DFT results

According to MACE-MPA-0 (machine-learned potential), Hf2Ag (I4/mmm) (remark: without LO-TO splitting) has an ω_max(Γ) of 147 cm-1. At the PET-OMat-S+D3(BJ) (machine-learned potential) level, MgZnO2 (P4/mmm) (-1.5% biaxial strain in the (001) plane) (remark: without LO-TO splitting) shows an ω_max(Γ) of 486 cm-1. At the MACE-MPA-0 (machine-learned potential) level, LaLuO3 (P3m1) (+1.2% biaxial strain in the (0001) plane) (remark: without LO-TO splitting) shows an ω_max(Γ) of 503 cm-1. At the PET-MAD-S 1.6+D3(BJ) (machine-learned potential) level, ordered In0.5Ga0.5S (P63mc) (remark: without LO-TO splitting) shows an ω_max(Γ) of 329 cm-1. According to GGA-PBEsol, fluorite PrO2 (Fm-3m) (remark: without LO-TO splitting) has an ω_max(Γ) of 435 cm-1. At the GGA-PBE level, rocksalt NaF (-1% biaxial strain in the (111) plane) (remark: without LO-TO splitting) shows an ω_max(Γ) of 238 cm-1. In experiments on unstrained NaF (Fm-3m), the highest zone-centre phonon is 250.5 cm⁻¹. According to GGA-PBEsol, Sn3N2P2 (P21/m) (remark: without LO-TO splitting) has an ω_max(Γ) of 758 cm-1. At the PET-MAD-S 1.6 (machine-learned potential) level, LaPt2GeGa (Pmm2) (remark: without LO-TO splitting) shows an ω_max(Γ) of 202 cm-1. At the Vashishta (force field) level, cubic InP (F-43m) (+2.4% uniaxial strain along [001], other dimensions held) (remark: without LO-TO splitting) shows an ω_max(Γ) of 302 cm-1. Measurements on unstrained InP (zinc blende, F-43m) find a highest zone-centre phonon of 302 cm⁻¹ (confocal micro-Raman). At the r2SCAN+D3(BJ) level, 2H-CuGaO2 (remark: without LO-TO splitting) shows an ω_max(Γ) of 777 cm-1. Experiment gives CuGaO2 (rhombohedral delafossite, R-3m) a highest zone-centre phonon of 729 cm⁻¹ (Raman spectroscopy). According to PET-OMat-S (machine-learned potential), Cd2PCl (P3m1) (remark: without LO-TO splitting) has an ω_max(Γ) of 291 cm-1. At the GFN1-xTB (tight binding) level, Ga3P2As (P3m1) (remark: without LO-TO splitting) shows an ω_max(Γ) of 327 cm-1.